CoPdNi [P3m1, No. 156] by PBEsol -> density ρ 10.33 g/cm3, mean nearest-neighbor separation 2.470 Å, cell length a 2.590 Å, length of lattice vector c 6.202 Å, mean bond length between the Pd site and its 12 nearest neighbours 2.607 Å
Hf<sub>3</sub>GeO<sub>8</sub> [Pm-3m, No. 221] by r2SCAN -> density ρ 9.890 g/cm3, mean nearest-neighbor separation 2.131 Å, cell length a 4.981 Å, mean bond length between the Ge site and its 8 nearest neighbours 2.118 Å
rock-salt ZrN [Fm-3m], -3% biaxial strain in the (001) plane by PBEsol -> density ρ 7.769 g/cm3, mean nearest-neighbor separation 2.209 Å, shortest Zr–neighbor distance in the first coordination shell 2.209 Å, distance from Zr to its farthest first-shell neighbor 2.305 Å, strain perpendicular to the (001) plane 1.212 % [experiment: unstrained ZrN (cubic, Fm-3m): density 7.3 g/cm³ (293 K)]
ζ-Fe2N-type W<sub>2</sub>C by PBE -> density ρ 16.63 g/cm3, mean nearest-neighbor separation 2.113 Å, cell length a 4.744 Å, unit cell dimension b 6.109 Å, length of lattice vector c 5.232 Å, mean bond length between the W site and its 3 nearest neighbours 2.122 Å [experiment: a = 4.719, b = 6.017, c = 5.181 Å (single crystal, single-crystal X-ray diffraction, on the paper's own axes); W2C (phase not stated): density 17.3 g/cm³]
ilmenite-type ZnSiO<sub>3</sub> by PBE -> density ρ 5.039 g/cm3, mean nearest-neighbor separation 1.833 Å, cell length a 4.804 Å, length of lattice vector c 14.00 Å, closest interatomic contact involving zinc 1.992 Å [experiment: density 5.253 g/cm³ (ilmenite, X-ray density, powder X-ray diffraction), a = 4.746, c = 13.757 Å (ilmenite)]
Cu2InGaTe4 [I-4] by PBEsol (remark: doubtful) -> density ρ 6.050 g/cm3
InGaSe3 [C2/m] by r2SCAN -> density ρ 5.595 g/cm3, mean nearest-neighbor separation 2.562 Å, cell length a 16.56 Å, unit cell dimension b 4.000 Å, length of lattice vector c 7.756 Å, conventional unit cell angle β 103.1 °
Sb<sub>2</sub>Se<sub>3</sub> [C2/m, No. 12] by PBE+D3(BJ) -> density ρ 6.110 g/cm3, mean nearest-neighbor separation 2.667 Å, cell length a 14.39 Å, unit cell dimension b 3.962 Å, length of lattice vector c 9.190 Å, conventional unit cell angle β 94.77 ° [experiment: Sb2Se3 (Pnma): density 5.81 g/cm³ (300 K)]
B2 AuCd [Pm-3m, No. 221] by PBEsol (remark: doubtful) -> density ρ 14.02 g/cm3 [experiment: AuCd (trigonal, P31m): density 14.02 g/cm³ (298 K, X-ray density, X-ray diffraction)]
ReVS3Te [P3m1, trigonal] by PBE+D3(BJ) -> density ρ 7.257 g/cm3, mean nearest-neighbor separation 2.421 Å, cell length a 3.185 Å, length of lattice vector c 12.00 Å, mean bond length between the Re site and its 3 nearest neighbours 2.364 Å
CoRuNi2 [C2/m] by PBE -> density ρ 9.848 g/cm3, mean nearest-neighbor separation 2.525 Å, cell length a 8.475 Å, unit cell dimension b 2.542 Å, length of lattice vector c 4.411 Å, conventional unit cell angle β 100.1 °
Ta<sub>3</sub>VO<sub>8</sub> [Cmmm, No. 65] by PBE -> density ρ 8.502 g/cm3, mean nearest-neighbor separation 2.016 Å, cell length a 6.787 Å, unit cell dimension b 6.874 Å, length of lattice vector c 6.044 Å, mean bond length between the Ta site and its 6 nearest neighbours 2.034 Å
ordered Ga<sub>0.75</sub>Al<sub>0.25</sub>Sb [Pc, No. 7] by LDA -> density ρ 5.353 g/cm3, mean nearest-neighbor separation 2.625 Å, cell length a 7.435 Å, unit cell dimension b 8.604 Å, length of lattice vector c 7.434 Å, conventional unit cell angle β 109.4 °
KZn2Ga [F-43m, cubic] by PBEsol -> density ρ 4.811 g/cm3, mean nearest-neighbor separation 2.995 Å, cell length a 6.916 Å, mean bond length between the Zn site and its 8 nearest neighbours 2.995 Å
FePtPd<sub>6</sub> [Cmcm, No. 63] by PBEsol -> density ρ 12.88 g/cm3, mean nearest-neighbor separation 2.696 Å, cell length a 7.705 Å, unit cell dimension b 10.91 Å, length of lattice vector c 5.454 Å, mean bond length between the Pd site and its 12 nearest neighbours 2.727 Å
cohenite (Fe<sub>3</sub>C) by r2SCAN -> density ρ 7.722 g/cm3, mean nearest-neighbor separation 2.022 Å, cell length a 5.187 Å, unit cell dimension b 6.526 Å, length of lattice vector c 4.562 Å, mean bond length between the Fe site and its 2 nearest neighbours 2.031 Å [experiment: density 7.66 g/cm³ (cementite, specific gravity, phase in cast iron), a = 5.09 Å (oP16, on the paper's own axes)]
wurtzite InP [P6<sub>3</sub>mc, No. 186] by PBEsol -> density ρ 4.771 g/cm3, mean nearest-neighbor separation 2.543 Å, cell length a 4.149 Å, length of lattice vector c 6.808 Å, mean bond length between the P site and its 4 nearest neighbours 2.545 Å [experiment: InP (F-43m): density 4.79 g/cm³ (theoretical density); InP (P63mc): a = 4.142, c = 6.801 Å (nanostructure, X-ray diffraction)]
TaTiS<sub>2</sub>Se<sub>2</sub> [P-6m2, No. 187] by PBE+D3(BJ) -> density ρ 6.275 g/cm3, mean nearest-neighbor separation 2.511 Å, cell length a 3.362 Å, length of lattice vector c 12.19 Å, mean bond length between the Ti site and its 6 nearest neighbours 2.539 Å
Ga3PAs2 [Cmc21] by r2SCAN -> density ρ 4.937 g/cm3, mean nearest-neighbor separation 2.391 Å, cell length a 11.82 Å, unit cell dimension b 6.827 Å, length of lattice vector c 6.500 Å, mean bond length between the Ga site and its 4 nearest neighbours 2.422 Å
Ga<sub>4</sub>HfO<sub>8</sub> [C2/m, No. 12] by PBEsol -> density ρ 6.364 g/cm3, mean nearest-neighbor separation 1.894 Å, cell length a 12.21 Å, unit cell dimension b 3.101 Å, length of lattice vector c 9.632 Å, conventional unit cell angle β 123.1 °
HfVO<sub>4</sub> [P-4m2, No. 115] by r2SCAN -> density ρ 8.003 g/cm3, mean nearest-neighbor separation 1.969 Å, cell length a 3.448 Å, length of lattice vector c 5.120 Å, mean bond length between the V site and its 4 nearest neighbours 1.940 Å
Hg<sub>2</sub>AsF [R3m, No. 160], under an applied pressure of 3 GPa by PBE -> density ρ 10.00 g/cm3, mean nearest-neighbor separation 2.538 Å, shortest As–neighbor distance in the first coordination shell 2.569 Å, distance from As to its farthest first-shell neighbor 2.652 Å, volumetric strain -23.37 %
Ga<sub>3</sub>PAsSb [P3m1, No. 156] by LDA -> density ρ 5.232 g/cm3, mean nearest-neighbor separation 2.415 Å, cell length a 4.025 Å, length of lattice vector c 9.884 Å, mean bond length between the Ga site and its 4 nearest neighbours 2.469 Å
NbAlB<sub>4</sub> [Pmmm, No. 47] by PBE -> density ρ 5.093 g/cm3, mean nearest-neighbor separation 1.962 Å, cell length a 3.044 Å, unit cell dimension b 3.306 Å, length of lattice vector c 5.285 Å, mean bond length between the Nb site and its 12 nearest neighbours 2.425 Å